Computed values

## Ni5FeSn2 (space group Amm2), at 15 GPa
GGA-PBEsol results
a: 4.122 Å
cell length b: 5.146 Å
unit-cell parameter c: 8.868 Å
crystallographic density D_x: 10.36 g cm⁻³
average nearest-neighbour interatomic distance: 2.461 Å
avg. NN distance at the Ni site (12 neighbors): 2.547 Å

## Sn3Ge4Te7 (space group C2/m, No. 12)
GGA-PBE results
a: 19.01 Å
cell length b: 4.355 Å
unit-cell parameter c: 10.72 Å
crystallographic density D_x: 6.221 g cm⁻³
average nearest-neighbour interatomic distance: 3.027 Å
β (conventional cell): 112.1 deg

## Pd2LaGe2 (space group I4/mmm, No. 139), uniaxial strain ε = -3% along [001]
r²SCAN results
a: 4.437 Å
unit-cell parameter c: 9.825 Å
crystallographic density D_x: 8.532 g cm⁻³
average nearest-neighbour interatomic distance: 2.664 Å
shortest La nearest-neighbour distance: 3.310 Å
longest La bond length in the first coordination shell: 3.373 Å
lab value: unstrained Pd2LaGe2 (CeAl2Ga2 type, I4/mmm): a = 4.338, c = 10.063 Å

## LiCa2Ni7 (space group P-4m2)
GGA-PBE results
a: 3.981 Å
unit-cell parameter c: 9.515 Å

## Zr2CaBaO6 (space group Fm-3m, No. 225)
r²SCAN results
a: 8.321 Å
crystallographic density D_x: 5.255 g cm⁻³
average nearest-neighbour interatomic distance: 2.253 Å

## NbTaLiNaO6 (space group R3, No. 146), (0001)-plane biaxial strain: -2.4%
GGA-PBE results
a: 5.259 Å
unit-cell parameter c: 14.16 Å
crystallographic density D_x: 5.872 g cm⁻³
average nearest-neighbour interatomic distance: 1.960 Å
shortest Li nearest-neighbour distance: 2.130 Å
strain perpendicular to the (0001) plane: 1.574 %

## calcium phosphide (space group P-3m1, No. 164), uniaxial strain ε = +1% along [11-20]
GGA-PBEsol results
a: 4.738 Å
unit-cell parameter c: 6.447 Å
crystallographic density D_x: 2.408 g cm⁻³
average nearest-neighbour interatomic distance: 2.868 Å
shortest Ca nearest-neighbour distance: 2.816 Å
longest Ca bond length in the first coordination shell: 3.446 Å
lab value: unstrained Ca3P2 (tetragonal): density = 2.51 g/cm³ (288 K)

## BaSrO2 (space group R-3m)
GGA-PBE results
a: 3.822 Å
unit-cell parameter c: 18.80 Å
crystallographic density D_x: 5.383 g cm⁻³
average nearest-neighbour interatomic distance: 2.679 Å
shortest Ba nearest-neighbour distance: 2.765 Å
longest Ba bond length in the first coordination shell: 2.765 Å

## Fe2SbPSe6, atomically thin sheet
GGA-PBEsol results
a: 6.218 Å
average nearest-neighbour interatomic distance: 2.327 Å
distance between the outermost atomic planes: 3.338 Å
shortest Sb nearest-neighbour distance: 2.605 Å
longest Sb bond length in the first coordination shell: 2.725 Å

## Nd4PbSrO8 (space group Amm2, No. 38), (010)-plane biaxial strain: +3%
GGA-PBE results
a: 11.79 Å
cell length b: 3.483 Å
unit-cell parameter c: 12.00 Å
crystallographic density D_x: 6.740 g cm⁻³
average nearest-neighbour interatomic distance: 2.372 Å
shortest Pb nearest-neighbour distance: 2.361 Å

## TiCuAg2 (space group P4/mmm, No. 123), at p = 16 GPa
GGA-PBEsol results
a: 3.758 Å
unit-cell parameter c: 4.009 Å
crystallographic density D_x: 9.595 g cm⁻³
average nearest-neighbour interatomic distance: 2.657 Å
avg. NN distance at the Ti site (12 neighbors): 2.717 Å

## GaAl7N4P4 (space group Pm, No. 6)
GGA-PBEsol results
a: 6.008 Å
cell length b: 3.467 Å
unit-cell parameter c: 11.47 Å
crystallographic density D_x: 3.049 g cm⁻³
average nearest-neighbour interatomic distance: 2.050 Å
β (conventional cell): 90.56 deg

## B2NP (space group Cmm2, No. 35)
PBE+D3(BJ) results
a: 2.824 Å
cell length b: 7.080 Å
unit-cell parameter c: 5.030 Å
crystallographic density D_x: 2.199 g cm⁻³
average nearest-neighbour interatomic distance: 1.559 Å
shortest P nearest-neighbour distance: 1.775 Å

## Zn3La2Sb4 (space group P-43m, No. 215), at p = 1 GPa
GGA-PBEsol results
a: 6.779 Å
crystallographic density D_x: 5.123 g cm⁻³
average nearest-neighbour interatomic distance: 2.907 Å
avg. NN distance at the La site (4 neighbors): 2.935 Å

## ε-SnAg3, uniaxial strain ε = -0.8% along [001]
GGA-PBE results
a: 4.897 Å
cell length b: 6.119 Å
unit-cell parameter c: 5.177 Å
crystallographic density D_x: 9.469 g cm⁻³
average nearest-neighbour interatomic distance: 2.969 Å
shortest Sn nearest-neighbour distance: 2.985 Å
lab value: SnAg3 (Pmmn): a = 4.78, b = 5.968, c = 5.184 Å (diffraction, on the paper's own axes); unstrained SnAg3 (Pmmn): density = 9.83 g/cm³ (aged filings)

## Mn4SmGe2 (space group Pnnm, No. 58)
GGA-PBE results
a: 6.872 Å
cell length b: 7.871 Å
unit-cell parameter c: 4.007 Å